Computed values

According to GW (G0W0 from PBE), LiInO2 (R-3m) (+1.5% uniaxial strain along [0001]) has a calculated E_gap of 3.90 eV. In the lab, unstrained LiInO2 (tetragonal, I41/amd) shows a band gap of 4.0 eV (powder, UV-vis diffuse reflectance).
According to EAM (force field), Al (Fm-3m) (at 4 GPa) has a mean atomic volume of 15.8 Å3/atom. Experimentally, Al (Fm-3m) at ambient pressure has a volume of 16.41 Å³/atom (diffraction).
At the PET-OMAD-S (machine-learned potential) level, ScAgSTe (Pmm2) shows a polycrystalline shear modulus in the Voigt-Reuss-Hill approximation of 30.61 GPa, a Hill-averaged Young's modulus of 77.05 GPa, a Poisson's ratio (Voigt–Reuss–Hill average) of 0.259, a polycrystalline longitudinal sound velocity of 4.011 km/s, a transverse sound velocity v_t of the polycrystalline aggregate of 2.289 km/s and a θ_D from the mean sound velocity of 269.4 K.
At the PBE level, a 2D sheet of CdInAlSe4 shows a heat of formation of -0.61 eV/atom.
At the PBEsol level, CoAlO3 (R-3) (remark: doubtful) shows a static dielectric constant ε_0 of 12.6.
At the HSE06 level, SnGeO4 (Cmmm) shows a calculated min. direct gap of 2.826 eV.
At the PBEsol level, GaAlNP (P3m1) (-2% (0001) biaxial strain) shows an elastic strain energy of 10.17 meV per atom and a mean in-plane stress σ_∥ (positive = tensile) of -5.525 GPa.
At the r2SCAN level, Al4C2Ge (R3m) (at 9 GPa) (remark: doubtful: the k-mesh, or the interpolation on it, may be too coarse) shows a density of states at the Fermi level of 0.287 states/eV per atom.
According to PBEsol, CdZnS2 (P-6m2) (started as Amm2) has a ρ of 4.665 g/cm³, a mean nearest-neighbour distance of 2.424 angstrom, an a-axis length of 4.199 angstrom, a unit-cell parameter c of 5.639 angstrom and a smallest separation between any cadmium atom and another atom of 2.424 angstrom.
At the r2SCAN level, LaAgPb5 (P4/mmm) (+1.5% (001) biaxial strain) shows a N(E) within ~0.2 eV of E_F of 0.414 states/eV per atom.
At the SevenNet-0 (machine-learned potential) level, Ni4N (tetranickel nitride) (Pm-3m) shows an energy relative to the P-43m phase of -189.7 meV per atom.
At the r2SCAN level, NaLaHfSnO6 (I-4) (-1.6% uniaxial strain along [110]) shows an avg. transverse strain ε_T of 0.351 %.
According to PBEsol, a 2D sheet of HfSiTe (hafnium silicon telluride) (in-plane strain: +0.5%, biaxial) has an elastic strain energy of 0.647 meV per atom and a mean normal membrane stress (tension positive) of 1.039 N/m.
According to GFN1-xTB (tight binding), Ga2AlP2As (P3m1) (-1% uniaxial strain parallel to [1-100]) has a mean atomic volume of 22.2 Å3/atom.
At the PBEsol level, Cs2NaAlCl6 (Fm-3m) (-3% biaxial strain in the (001) plane, other dimensions held) shows a mean in-plane stress σ_∥ (positive = tensile) of -2.154 GPa.
At the HSE06 level, Sb2Sr2CdFe2O8 (I4/mmm) shows a net spin moment of 0.53 μB/atom.